With DFT-PBEsol, we obtain for SrMg2Ag (Cmcm) a Debye temperature derived from elastic moduli of 248.0 K.
With DFT-r2SCAN, we obtain for the (10-10) surface of AlHf6As2 (P-62m, no. 189) (18.8 Å thick layer) a DOS near EF (about ±0.2 eV) of 0.615 states/eV per atom.
With GAM, we obtain for tin replacing indium in InZnPd4Sc2 (R-3m, no. 166) (on 1 of 4 sublattice sites) a DOS near EF (about ±0.4 eV) of 0.559 states/eV per atom.
With DFT-HSE06, we obtain for Cu2Nb (P6/mmm, no. 191) (remark: doubtful: it includes the strain energy of another functional's geometry) a formation enthalpy of 0.04 eV atom⁻¹.
Calculations on a neutral O vacancy in RuO2 (P42/mnm) (24-atom cell) with rev-vdW-DF2 yield a DOS near EF (about ±0.4 eV) of 0.709 states/eV per atom.
Calculations on sulfur replacing oxygen in AcOH (F-43m, no. 216) (on 1 of 8 sublattice sites) with LAK yield a calculated largest spacing between adjacent energy levels near the Fermi level of 3.939 eV and a calculated ε(lowest unoccupied) − ε(highest occupied) of 3.939 eV.
Calculations on aluminum replacing gallium in Ga3Pd2Ca (P6/mmm, no. 191) (on 1 of 18 sublattice sites) with BEEF-vdW yield a DOS near EF (about ±0.4 eV) of 0.435 states/eV per atom.
With DFT-PBEsol, we obtain for a neutral vacant gallium site (next to 2 Co and 3 Ga) in Ga6CoLa (P4/mmm, no. 123) (32 atoms per supercell) a DOS near EF (about ±0.4 eV) of 0.470 states/eV per atom.
Calculations on the (11-20) surface of Mg2Zn3S3Te2 (R3m) (8.2 Å film) with MS1 yield an ionization energy of 5.65 eV.
With HISS, we obtain for palladium replacing rhodium in CuRh2Si (Fm-3m, no. 225) (on 1 of 16 sublattice sites) a DOS near EF (about ±0.4 eV) of 0.218 states/eV per atom.
Calculations on molybdenum replacing titanium in In3Ir2Ti3 (P-62m, no. 189) (on 1 of 9 sublattice sites) with r2SCAN+SOC yield a DOS near EF (about ±0.4 eV) of 0.468 states/eV per atom.
With DFT-PBEsol, we obtain for CuNiBa6 (P-31c, no. 163) (remark: without LO-TO splitting) a highest Γ-point phonon frequency of 111 cm⁻¹.
With DFT-PBEsol, we obtain for the (110) surface of Hf3TaMn4 (P4/mmm) (8.7 Å film) a DOS near EF (about ±0.2 eV) of 1.099 states/eV per atom, a spin polarisation near the Fermi level of -52.95 % and a largest local magnetic moment (spin contribution) of 2.296 μB.
With vdW-DF-C09, we obtain for ordered Zr0.75Ti0.25O2 (P-43m, no. 215) a calculated largest spacing between adjacent energy levels near the Fermi level of 3.421 eV and a calculated ε(lowest unoccupied) − ε(highest occupied) of 3.421 eV.
Calculations on beryllium replacing aluminum in chalcopyrite copper aluminum telluride (on 1 of 8 sublattice sites) with GAM yield a calculated largest spacing between adjacent energy levels near the Fermi level of 1.109 eV and a calculated ε(lowest unoccupied) − ε(highest occupied) of 0.000 eV. In the lab, undoped CuAlTe2 (I-42d) shows a band gap of 2.18 eV (single crystal, 80 K, absorption edge from transmission and reflection).
With DFT-PBEsol, we obtain for ordered Mg0.75Cd0.125Zn0.125O (Cmmm, no. 65) a calculated largest spacing between adjacent energy levels near the Fermi level of 1.815 eV and a calculated ε(lowest unoccupied) − ε(highest occupied) of 1.815 eV.